DFT results

At the optB88-vdW level, manganese tetraboride (MnB₄) (Immm) shows a net magnetic moment of 0.1 μB/atom.
At the DFT (r2SCAN) level, CrPt2Ag (P4/mmm) shows a density of states within about 0.4 eV of the Fermi level of 0.548 states/eV per atom, a shear modulus (Hill average) of 74.38 GPa, a Young's modulus (Hill average) of 195.7 GPa, a largest spin moment on one atom of 2.954 μB, a Poisson's ratio (Hill average) of 0.316 and a longitudinal speed of sound in a polycrystal of 4.288 km/s.
According to OFR2, Pd₃Al (P6₃/mmc) has a density of states within about 0.2 eV of the Fermi level of 0.819 states/eV per atom.
At the hybrid DFT (HSE06) level, Hg₂SnS₂Te (I4/mmm) (at p = 4.5 GPa) shows a density of states within about 0.2 eV of the Fermi level of 0.221 states/eV per atom.
At the TASK level, Li₂InGaSSe₃ (P1) shows a calculated band gap of 3.4 eV.
At the hybrid DFT (HSE06) level, MnGe₄Se₅ (I4) (remark: not the ground state) shows a largest spin moment on one atom of 4.471 μB.
At the hybrid DFT (HSE06) level, Si2H4O2SSe (Pc) shows a calculated smallest direct gap of 4.494 eV.
According to DFT-PBEsol, NaCuSe (Cmme) has a volume of 24 Å³/atom. Measurements on NaCuSe (P4/nmm) find a volume of 19.11 Å³/atom (diffraction).